Computed values

Compound & Symmetry & Functional & Volume [Å³/atom] & expt. \\
\hline
Nb5Se2S2 & C2/m, monoclinic & r²SCAN & 18.0 & - \\
SrTiN2 & P4/nmm, tetragonal & HSE & 14.4 & - \\
langasite-type STGS & - & r2SCAN+rVV10 & 13.1 & volume 13.15 Å³/atom (diffraction) \\
thortveitite-type scandium disilicate & - & HSE & 11.5 & volume 11.47 Å³/atom (diffraction) \\
Gd2Hg & I4/mmm, tetragonal & r2SCAN+rVV10 & 28.0 & - \\
Zn8SbP7Se8S16 & Cm & r2SCAN+D4 & 21.4 & - \\
MgZnSn & P63mc, hexagonal & r²SCAN & 21.1 & - \\
Cs5GeAs3 & Pnma, orthorhombic & r²SCAN & 40.0 & volume 39.18 Å³/atom (diffraction) \\